DFT results

compound & symmetry & theory & ΔEf [eV atom⁻¹] & experiment \\
\hline
Sn2P2Se6 & P21/c & AM05 & -0.26 & - \\
stannite-type copper cadmium tin selenide & - & r2SCAN meta-GGA & -0.45 & - \\
GaBr3 & P21/c & vdW-DF2 & -0.78 & GaBr3 (phase not stated): formation enthalpy -92.4 kcal/mol (298 K) \\
hexagonal La2O3 & P-3m1 & r²SCAN0 & -3.75 & formation enthalpy -428.5 kcal/mol (298 K) \\
kosmochlor (NaCrSi2O6) & - & vdW-DF3-opt2 & -2.62 & - \\
Heusler Co2TiAl & Fm-3m & r²SCANh & -0.63 & formation enthalpy -220 kJ/mol (powder, 298 K, high-temperature direct synthesis calorimetry) \\
rock-salt thorium mononitride & - & r²SCANh & -1.74 & formation enthalpy -391.2 kJ/mol (298 K) \\
ScPd & Pm-3m & optB86b-vdW & -0.92 & formation enthalpy -178.6 kJ/mol, or -0.9255 eV/atom (powder, direct synthesis calorimetry) \\
Ba3MgTa2O9 & P-3m1 & vdW-DF2 & -3.38 & - \\
C15 LuFe2 & Fd-3m, no. 227 & r2SCAN meta-GGA & -0.04 & - \\
Cs2KMnF6 & Fm-3m & rev-vdW-DF2 & -2.85 & - \\
α-nickel monosulfide & P6_3/mmc, no. 194 & BLYP & -0.21 & formation enthalpy -92.8 kJ/mol (NiAs type, 298 K) \\